A (100)-oriented surface of titanium mercury nitride Ti₄Hg₂N [Fd3̄m] was studied in r2SCAN+rVV10, where its WF equals 4.01 eV.
Within r2SCANh, the manganese titanium sulfide MnTi₁₅S₃₂ [R3̄m] is found to have a calculated E_gap of 0.29 eV.
ordered Ca₃Bi₂Ge₂.₇₅Si₀.₂₅O₁₂ [I4̄] was studied in r2SCANh, where its calculated Eg (direct) equals 4.08 eV, its calculated band gap in the presence of spin-orbit coupling equals 3.59 eV, its density ρ equals 5.76 g/cc and its energy relative to competing phases equals 44 meV per atom.
the vanadium aluminum carbide V₃AlC₂ [P6₃/mmc] was studied in DFT-HSE06, where its calculated E_gap equals 0.00 eV.
the intermetallic Zr₂ZnIn₃ (131) surface [Cmmm] was studied in DFT-r2SCAN (remark: on (131), N next to Zn and Zr, H to Zr), where its r2SCAN dissociative adsorption energy of NH₃ (adjacent fragments) equals -1.53 eV.
the gallium telluride Ga₂Te₃ [Imm2] was studied in DFT-r2SCAN, where its V/N equals 32.3 A^3/atom.
Within r2SCAN+U, the strontium gallium oxide Sr₃Ga₂O₆ [R3̄m] is found to have a net magnetic moment μ of 0.00 μB per atom.
Within DFT-HSE06, the palladium titanium selenide Pd₁₅TiSe₃₂ [P1] is found to have a calculated E_gap of 0.00 eV.
Within DFT-r2SCAN, ScTi4N5 [C2/m] is found to have a calculated E_gap of 0.00 eV.
the strontium titanium oxide SrTiO₃ [R3m] was studied in DFT-HSE06, where its calculated Eg (direct) equals 4.04 eV, its calculated band gap in the presence of spin-orbit coupling equals 3.56 eV, its density ρ equals 5.13 g/cc and its energy relative to competing phases equals -36 meV per atom. Measurements on SrTiO3 (Pm-3m) find a band gap of 3.2 eV (bulk). Measurements on SrTiO3 (cubic perovskite, Pm-3m) find a smallest direct gap of 3.77 eV (single crystal, 300 K, spectroscopic ellipsometry). Measurements on SrTiO3 (isometric, Pm-3m) find a density of 5.13 g/cm³ (single crystal).
TbGeO₃Cl [C2/m] (ion: H, by: interstitial, directions: 1) was studied in a search for hops corrected in HSE06 (with a learned potential, which alone relaxed some or all structures), where its hydrogen interstitial migration energy along the most favorable pathway (HSE06) equals 0.662 eV.
Ba8Sr8Ca8Mo7SeO48 [F-43m] was studied in DFT-HSE06, where its calculated band gap in the presence of spin-orbit coupling equals 3.49 eV.
Within DFT-r2SCAN, the thorium iridium boride Th₂Ir₆B [Fm3̄m] is found to have a calculated E_gap of 0.00 eV.
orthorhombic CaNbO₃ was studied in DFT-HSE06, where its calculated Eg (direct) equals 1.04 eV, its density ρ equals 4.92 g/cc and its energy relative to competing phases equals 91 meV per atom.
Within DFT-HSE06, BaEr2Te4 [Pnma] (remark: 4f levels left out) is found to have a calculated E_gap of 1.34 eV.
Within DFT-HSE06, the magnesium boride MgB₇ [Imma] is found to have a V/N of 7.8 A^3/atom. Experiment gives MgB7 (Imma) a volume of 7.95 Å³/atom (293 K, diffraction).
MgC2S2O6F6 [R-3] was studied in HSE06+D3, where its enthalpy of formation equals -1.75 eV per atom.
Within DFT-r2SCAN, the cubic perovskite SrCoO₃ (210) surface [Pm3̄m] is found to have a surface energy γ of 0.98 J/m2.
intermetallic CaSn₃ [Pm3̄m] was studied in the RPA on the rivals' mixture (on r2SCAN's orbitals), where its RPA energy relative to competing phases equals 16 meV per atom.
Within DFT-r2SCAN, a (111)-oriented surface of hafnium titanium silicide Hf₂TiSi₂ [P4/mbm] is found to have a WF of 4.22 eV.
Within DFT-r2SCAN, intermetallic Hf₃TcIn₂ [P4/mmm] is found to have a density ρ of 11.78 g/cc, an energy relative to competing phases of 41 meV per atom, an atomisation energy per atom of 5.37 eV per atom and an electronic density of states at the Fermi level N(EF) of 0.44 per eV per atom.
Within DFT-r2SCAN, La36CrW5O72 [P-1] is found to have a net magnetic moment μ of 0.00 μB per atom.
the ordered Hf₀.₇₅Zr₀.₂₅C (100) surface [Pm3̄m] was studied in RPBE, where its RPBE adsorption energy of O equals 0.054 eV.
intermetallic Sc₄RhCu₃ [Pmmm] was studied in DFT-r2SCAN, where its V/N equals 16.9 A^3/atom.